Benchmark for TbNiSb (F-43m)

Lattice constant a: calculated: DFT-LDA 6.218 Å | experiment: 6.304 Å (powder); 6.327 Å (diffraction)
Volume: calculated: PET-OMat-S (machine-learned potential) 21.52 Å³/atom; DFT-LDA 20.04 Å³/atom | experiment: 21.11 Å³/atom (diffraction)